Calculated properties

[mBJ] ZnPb3O4 [Amm2, #38] (remark: doubtful): hole eff. mass (directional harmonic avg.) = 2.334 mₑ
[PBEsol] CaRhCoP2 [I-4m2], at 16 GPa: cell volume per atom = 13.2 Å³/atom
[r2SCAN+D3(BJ)] S [Pnnm], at 6 GPa: first-shell S bond distance (max.) = 2.040 Å, relative volume change = -21.50 %
[SCAN] Fe3Ge [Pm-3n, #223]: R(589 nm) = 62.63 %, index of refraction at 589 nm = 3.505, extinction coefficient at 589 nm = 4.150, index of refraction at 193 nm = 1.988, extinction coefficient at 193 nm = 2.163
[SCAN] AuSbO2 [R-3m, #166]: cell volume per atom = 17.2 Å³/atom
[PBEsol] Sr3MnN3 [P63/m, #176], biaxial ε∥ = +1%, (0001) plane: cell volume per atom = 18.8 Å³/atom
[rVV10] Ti2ZrMoS8 [P2/m, #10], -2.25% uniaxial deformation along [100]: first-shell S bond distance (max.) = 2.540 Å, mean strain normal to the load axis = 0.448 %
[r2SCAN0] ordered SnSe0.25S0.75 [Cm, #8], 40% unlike-species pairs, Cm ordering: calculated bandgap energy = 1.35 eV; vs measured: SnSe0.25S0.75 (alloy, orthorhombic, Pnma): smallest direct gap 1.2 eV (film, UV-Vis transmission)
[PBEsol] baddeleyite-type ScOF, biaxial ε∥ = +1%, (001) plane: calculated bandgap energy = 4.48 eV
[r2SCAN] Co2Ag3Al3 [P4/mmm, #123]: net magnetic moment μ = 0.27 Bohr magnetons per atom
[mTASK] AuTaBr6 [R-3, #148], pressure: 2 GPa (remark: doubtful): hole eff. mass (directional harmonic avg.) = 0.685 mₑ
[r2SCAN] HfZrRuCo [F-43m, #216]: DOS within ~0.2 eV of EF = 0.407 states/eV per atom, ⟨vF⟩ = 4.477 10⁵ m/s, DOS spin polarization near EF = 56.18 %, polycrystalline shear modulus in the Voigt-Reuss-Hill approximation = 76.72 GPa, Young's modulus (Voigt–Reuss–Hill average) = 199.8 GPa, C11 = 277.3 GPa